Pb2RuBiO6 in Fm-3m, no. 225, cell parameters taken from Ba2RuBiO6
functional: HSE06
calculated E_gap: 0.99 eV

PdAu2Sn4 in R-3m, no. 166
functional: vdW-DF-C09
calculated E_gap: 0.00 eV

Cs2CoSeSF in Cm, no. 8
functional: r2SCAN+rVV10
calculated E_gap: 1.24 eV

LuNi6Se8 in Fm-3m, no. 225
functional: HSE06
calculated E_gap: 0.00 eV

Ti2RuNiBi2 in I-42d, no. 122, +1.6% equibiaxial strain in (001), other strain components zero
functional: PBE0-1/3
calculated E_gap: 1.58 eV

Zr4Pt4SiGe3 in Pm, no. 6
functional: BLYP
calculated E_gap: 0.00 eV

AgInTeSe in Pc, no. 7, P1 site ordering, fraction of unlike pairs = 50%
functional: HSE06
calculated E_gap: 0.66 eV

Sc5InTe4 in I4/m, no. 87, at a pressure of 0.5 GPa
functional: SCAN
calculated E_gap: 0.00 eV

Bi2Ir2O7 pyrochlore, ε_biax = +0.75% in the (111) plane
functional: r2SCAN-L
calculated E_gap: 0.00 eV
experiment: unstrained Bi2Ir2O7 (Fd-3m): band gap 0 eV (a metal, no gap)

Ag2HfSO6 in Fm-3m, no. 225, at a pressure of 7.5 GPa
functional: r2SCANh
calculated E_gap: 3.74 eV

MoAu4 in C2/m, no. 12, ε_biax = +2% in the (010) plane
functional: r2SCAN
calculated E_gap: 0.00 eV

In5NAs2Sb2 in R3m, no. 160
functional: LDA
calculated E_gap: 0.00 eV

UCu2Si2 in I4/mmm
functional: HSEsol
calculated E_gap: 0.00 eV
experiment: band gap 0 eV (a metal, no gap)

Sn2SeTe in P4/mmm, no. 123
functional: PBEsol
calculated E_gap: 0.00 eV

K3SeO4F in P-43m, on the lattice of K3TeO4F
functional: HSE06
calculated E_gap: 5.95 eV

In4GaN5 in I4/m, no. 87, uniaxially strained by +1.6% along [100]
functional: r2SCAN
calculated E_gap: 0.49 eV
experiment: Ga0.2In0.8N (alloy, P63mc): band gap 0.98 eV (film, 10 K, photoluminescence)